With DFT (PBEsol), we obtain for TiVSn₂S₈ (C2/m) a near-Fermi-level density of states (DOS, window half-width ≈ 0.4 eV) of 0.396 states/eV per atom, a spin polarization P close to the Fermi level of 40.99 % and a largest single-site spin moment (m_max) of 0.830 Bohr magnetons. With DFT (PBE), we obtain for L12 MnPt₃ a net magnetization of 1.05 μB per atom. As measured, it has a saturation moment per atom of 1.01 μB (Cu3Au type, 0 K, ordered state). Calculations on ordered Hg₀.₅Zn₀.₅Se (R3m) (+1.6% biaxial strain parallel to (11-20)) with Stillinger-Weber (force field) yield a strain energy E_s of 3.808 meV per atom and an average in-plane stress (tensile positive) of 1.506 GPa. With DFT-LDA, we obtain for Ti₂CS₂ (I4/mmm) (6 GPa) (remark: doubtful) a near-Fermi-level density of states (DOS, window half-width ≈ 0.2 eV) of 0.312 states/eV per atom. Calculations on GaBSb₂ (P3m1) with r2SCAN meta-GGA yield an elastic stiffness constant C33 of 181.3 GPa, an elastic stiffness constant C44 of 39.70 GPa, an isotropic Poisson ratio (VRH) of 0.226, a H_V (empirical estimate) of 7.045 GPa, a v_L (polycrystal) of 4.765 km s⁻¹ and an aggregate shear-wave velocity V_S of 2.836 km s⁻¹. With SevenNet-0 (machine-learned potential), we obtain for Y₃AlN₄ (R-3m) a mean atomic volume of 13.2 Å^3/atom. With r2SCAN meta-GGA, we obtain for Ca₂SiO₄ (P6₃mc) a mean atomic volume of 13.8 Å^3/atom. In experiments on Ca2SiO4 (P21/c), the volume is 12.37 Å³/atom (diffraction). Calculations on Ga₂AlSbAs₂ (P3m1) (uniaxial strain ε = -2% along [11-20]) with DFT (PBE) (remark: without LO-TO splitting) yield a highest optical phonon frequency at Γ of 356 cm⁻¹. With EAM (force field), we obtain for Fe₂PdNi (P4/mmm) (remark: doubtful: it relaxed to a cell whose proportions differ from the given one's by over 8%; without LO-TO splitting) a highest optical phonon frequency at Γ of 268 cm⁻¹. With DFT-LDA, we obtain for AsSbSe₃ (R3m) (remark: without LO-TO splitting) a highest optical phonon frequency at Γ of 227 cm⁻¹. Calculations on HfGeO₄ (P-4m2) with rev-vdW-DF2 yield a mean atomic volume of 10.6 Å^3/atom. In experiments on HfGeO4 (I41/a), the volume is 10.34 Å³/atom (diffraction). With r2SCAN meta-GGA, we obtain for ordered SnSe₀.₇₅Te₀.₂₅ (P4mm) (constrained to the Pb₄Se₃Te lattice) (remark: doubtful: the gap is so narrow that the bands may be inverted) an effective mass of electrons of 0.16 m_e. Calculations on PtRu3SiGe3 (Pm) with DFT (PBE) yield a formation energy per atom of -0.37 eV per atom. Calculations on pyrite-type PdS2 (Pa-3) with optB88-vdW yield a mean atomic volume of 17.7 Å^3/atom. Experimentally, PdS2 (Pbca) has a volume of 18.99 Å³/atom (diffraction). Calculations on TiZr2O6 (Immm) (at 4 GPa) with MACE-MPA-0 (machine-learned potential) yield a mean atomic volume of 10.6 Å^3/atom. With DFT (PBE), we obtain for ordered Mg₀.₅Zn₀.₅O (P3m1) (uniaxial strain ε = +1.2% along [0001]) a strain energy E_s of 0.614 meV per atom and a σ_uniaxial (tensile > 0) of 1.484 GPa. Calculations on vacancy-ordered double perovskite Cs₂TeCl₆ (Fm-3m) (-1% biaxial strain parallel to (001)) with HSE06@PBE yield a computed energy gap of 3.38 eV. When unstrained Cs2TeCl6 (Fm-3m) is measured, the optical gap is 2.51 eV (powder, optical absorption edge). Calculations on Bi₂Fe₂Co₂O₉ (P2₁/c) with PBE+U yield a computed band gap on the k-point mesh, which may exceed the true gap (0 if below 0.1 eV) of 1.40 eV. Calculations on BeCdNCl (P3m1) (20 GPa) with DFT (PBEsol) yield a relative volume change of -20.78 %. With rSCAN, we obtain for BiSb (R3m) a formation energy per atom of -0.01 eV per atom. Calculations on PbGa₂O₄ (Cc) with MACE-MPA-0 (machine-learned potential) yield a mean atomic volume of 15.9 Å^3/atom. Measurements on PbGa2O4 (P1) find a volume of 15.07 Å³/atom (diffraction). With GW (G0W0 from PBE), we obtain for Cu₂GaAlO₄ (P-3m1) a computed minimum direct band gap of 3.040 eV. Calculations on Cs₂LiScCl₆ (R-3m) with DFT (PBE) (remark: doubtful) yield an effective mass of electrons of 2.62 m_e. Calculations on rock-salt PbTe (Fm-3m) with GW (G0W0 from PBE) yield a computed minimum direct band gap of 1.161 eV. Measurements on it find a smallest direct gap of 0.32 eV (rocksalt, 300 K). With DFT (PBEsol), we obtain for Sn2GeSi3N8 (Pm) (-1% biaxial strain in the (001) plane) a longest Sn bond length in the first coordination shell of 2.069 Å and an out-of-plane strain ε_⊥ for the (001) orientation of 0.744 %. With DFT-LDA, we obtain for zinc-blende GaP a mean atomic volume of 19.6 Å^3/atom. In the lab, it shows a volume of 20.24 Å³/atom (diffraction). Calculations on SnS₂ (Fd-3m) with DFT (PBEsol) yield a mean atomic volume of 23.2 Å^3/atom. With DFT (PBE), we obtain for NaYPd₁₀ (P6/mmm) (uniaxial strain ε = -1.6% along [0001]) a near-Fermi-level density of states (DOS, window half-width ≈ 0.4 eV) of 0.809 states/eV per atom. With DFT (PBE), we obtain for an atomically thin sheet of HfSSe (under an in-plane biaxial strain of +0.75%) an effective mass of electrons of 0.40 m_e. With SevenNet-l3i5 (machine-learned potential), we obtain for half-Heusler TaFeSb a mean atomic volume of 17.6 Å^3/atom. Calculations on Ag₉InSn₂ (P-6m2) with revPBE yield a near-Fermi-level density of states (DOS, window half-width ≈ 0.4 eV) of 0.318 states/eV per atom. With DFT (PBEsol), we obtain for MoAl₂B₂ (Imm2) a formation energy per atom of 0.02 eV per atom.